Simulation summary

Calculations on CaMg2H6 (space group P4/mmm, #123) (at the lattice parameters of SrMg2H6) with AM05+SOC (remark: without LO-TO splitting) yield a highest optical phonon frequency at Γ of 1531 1/cm.

With PET-OMat-S (machine-learned potential), we obtain for Al3B2As5 (space group R3m, #160) (ε_biax = +1.2% in the (10-10) plane) (remark: without LO-TO splitting) a highest optical phonon frequency at Γ of 644 1/cm.

Calculations on Pb3SrNb2O9 (space group P-3m1) (on the lattice of Ba3SrNb2O9) with r2SCAN meta-GGA (remark: without LO-TO splitting) yield a highest optical phonon frequency at Γ of 869 1/cm.

Calculations on AgBC4N4 (space group P-43m) with DFT (PBEsol) (remark: without LO-TO splitting) yield a highest optical phonon frequency at Γ of 2298 1/cm.

Calculations on hexagonal ZnS (+2.25% shear deformation between [0001] and [1-100]) with r2SCAN meta-GGA (remark: without LO-TO splitting) yield a highest optical phonon frequency at Γ of 339 1/cm. Measurements on unstrained ZnS (F-43m) find a highest zone-centre phonon of 277 cm⁻¹ (Raman scattering at room temperature).

With DFT-LDA, we obtain for AlSe (space group R-3m) (remark: without LO-TO splitting) a highest optical phonon frequency at Γ of 463 1/cm.

With r2SCAN meta-GGA, we obtain for MnP-type ZrTe (remark: without LO-TO splitting) a highest optical phonon frequency at Γ of 207 1/cm.

Calculations on NbRu2 (space group P-6m2) with DFT (PBEsol) (remark: without LO-TO splitting) yield a highest optical phonon frequency at Γ of 263 1/cm.

With r2SCAN meta-GGA, we obtain for BaAuSn (space group P63/mmc, #194) (ε_biax = -0.75% in the (11-20) plane) (remark: without LO-TO splitting) a highest optical phonon frequency at Γ of 151 1/cm.

With PBE0, we obtain for Rb2CaF4 (space group I4/mmm, #139) (remark: without LO-TO splitting) a highest optical phonon frequency at Γ of 414 1/cm.

Calculations on ordered chalcopyrite ZnSnP2 (+1.6% strain along [001], no Poisson relaxation) with PET-OMat-S (machine-learned potential) (remark: without LO-TO splitting) yield a highest optical phonon frequency at Γ of 334 1/cm.

Calculations on Ga3P2As (space group I-4m2, #119) (ε_biax = -3% in the (001) plane) with DFT (PBEsol) (remark: without LO-TO splitting) yield a highest optical phonon frequency at Γ of 382 1/cm.

Calculations on SrMg2Sn2 (space group I4/mmm, #139) ([110] axis strained uniaxially by -1.2%) with HSE06 hybrid DFT (remark: without LO-TO splitting) yield a highest optical phonon frequency at Γ of 252 1/cm.

With DFT (PBEsol), we obtain for In3GaP2Sb2 (space group C2, #5) (+3% biaxial (100) strain at constant perpendicular cell length) (remark: without LO-TO splitting) a highest optical phonon frequency at Γ of 302 1/cm.

With DFT (PBEsol), we obtain for rutile NbO2 (at the lattice parameters of MoO2) (remark: without LO-TO splitting) a highest optical phonon frequency at Γ of 679 1/cm.

Calculations on ZnTlAlSe3Te (space group P1, #1) (ε_biax = -0.5% in the (001) plane) with PET-MAD-S 1.6 (machine-learned potential) (remark: without LO-TO splitting) yield a highest optical phonon frequency at Γ of 347 1/cm.